Compound & Symmetry & System & experimental value & Method & Remark & Result \\
\hline
Mo2S3Se & Cm, No. 8 & nanosheet, 1 layer & - & GGA-PBE & doubtful & ionisation energy 5.97 eV \\
Mo3S3Se3Te2W & Pm, No. 6 & neutral V_Se (site 3 of 3), 24-atom cell, from the pure elements & - & PBE+D3(BJ) & - & formation enthalpy 3.20 eV \\
fluorite calcium difluoride & - & - & a = 5.463 Å & r²SCAN & - & a 5.439 Å \\
vanadium(III) nitride & P63/mmc, No. 194 & O_N, 12.5% O & - & r²SCAN & - & density of states within about 0.4 eV of the Fermi energy 0.280 states/eV per atom \\
BiLi2NbO6(11-20) & R-3, No. 148 & 5.3 Å film & - & SevenNet-l3i5 (machine-learned potential) & - & specific surface energy 0.73 J/m² \\
BiNi3Sn3(010) & Cm, No. 8 & 6.1 Å film & - & r2SCAN+rVV10 & - & density of states within about 0.2 eV of the Fermi energy 0.600 states/eV per atom \\
pyrite-type copper diselenide & - & Fe_Cu, 1 in 8 & - & r²SCAN & doubtful & density of states within about 0.4 eV of the Fermi energy 0.545 states/eV per atom \\
L10 CuNi(110) & - & 7.0 Å film & - & EAM (force field) & - & specific surface energy 2.67 J/m² \\
In2SbAs & P-4m2 & neutral As vacancy, 32-atom cell, from the pure elements & - & GGA-PBEsol & doubtful & formation enthalpy 2.21 eV \\
Mg2O3Zn(001) & Immm, No. 71 & 13.6 Å film & - & GGA-PBE & - & specific surface energy 1.99 J/m² \\
Cd3S4Zn & P-43m, No. 215 & - & - & PET-OMat-S (machine-learned potential) & - & volume 24.5 Å3/atom \\
tin(IV) oxide & P3221, No. 154 & - & SnO2 (P42/mnm): volume = 11.91 Å³/atom (diffraction) & GGA-PBEsol & - & volume 16.7 Å3/atom \\